Sr2PtSe in P4/mmm, #123 | DFT-PBEsol (remark: doubtful) | static εr 17
Ga2Al2P3As in R3m, #160 | mBEEF | formation energy from the elements -0.6 eV atom⁻¹
cubic barium titanate in Pm-3m, #221 | SevenNet-l3i5 (machine-learned potential) | average volume per atom 13 A^3/atom; vs measured: volume = 13.14 Å³/atom (298 K, diffraction)
ordered Ta1.5Nb0.5W in P4/mmm, #123 | r2SCAN-L | electronic DOS in a window of about ±0.2 eV centered on the Fermi energy 1.003 states/eV per atom